{"formula": "cubic Mn2CoGe", "sg": "F-43m", "case": "at 16 gigapascals", "xc": "HSE06", "theoretical energy gap [eV]": 0.00}
{"formula": "orthorhombic NiPt", "sg": "Amm2", "case": "uniaxial strain ε = +0.5% along [001]", "xc": "PBEsol", "mean density of states in a window of roughly ±0.2 eV centred on EF [states/eV per atom]": 1.671, "spin polarization ratio near the Fermi energy [%]": -64.05, "largest on-site spin moment [μB]": 0.790, "strain-induced change in total energy [meV per atom]": 0.246, "σ_uniaxial (tensile > 0) [GPa]": 1.113, "lab value": "unstrained Ni0.5Pt0.5 (alloy, Fm-3m): ordered moment 0.28 μB (for Ni, magnetic diffuse neutron scattering)"}
{"formula": "CaGa2Se2Te2", "sg": "Cccm", "case": "+3.6% biaxial strain in the (001) plane", "xc": "HSE06", "unit cell dimension a [angstrom]": 6.793, "b-axis length [angstrom]": 11.33, "length of lattice vector c [angstrom]": 11.07, "density ρ [g/cm3]": 4.622, "mean distance to the closest neighbouring atom [angstrom]": 2.632, "minimum first-shell distance around Se [angstrom]": 2.456}
{"formula": "orthorhombic Cd3Be2Se5", "sg": "Imm2", "xc": "PBEsol", "remark": "without LO-TO splitting", "highest-frequency Γ mode without LO–TO splitting [cm^-1]": 498}